Calculated properties

Within PBEsol, BeCdPb₂As₄ (beryllium cadmium lead arsenide) in No. 82 (-2.4% [110] uniaxial strain) is found to have a volume per atom of 25.7 Å3/atom.
Within MACE-MPA-0 (machine-learned potential), Ba₄Ge₃O₁₀ in No. 139 is found to have a volume per atom of 13.7 Å3/atom.
Within PBEsol, Zr₂W₂N₃ (zirconium tungsten nitride) in No. 12 (-1.6% [100] uniaxial strain) is found to have a volume per atom of 12.1 Å3/atom.
Within r2SCAN+SOC, CsBiSSe in R3m is found to have a volume per atom of 32.6 Å3/atom.
PbSnMgSe3 in I4mm was studied in BEEF-vdW, where its volume per atom equals 27.7 Å3/atom.
Within PET-OMAD-S+D3(BJ) (machine-learned potential), C₄Cl₄S₃ in No. 2 is found to have a volume per atom of 19.0 Å3/atom. In experiments on it, the volume is 21.18 Å³/atom (180 K, diffraction).
Within PBEsol, ZrTi3Co2Ni2Ge4 in Pm (at 6 GPa) is found to have a volume per atom of 13.4 Å3/atom.
the Hf-Ir compound Hf₂Ir in No. 140 was studied in PET-OMAD-S (machine-learned potential), where its volume per atom equals 19.3 Å3/atom.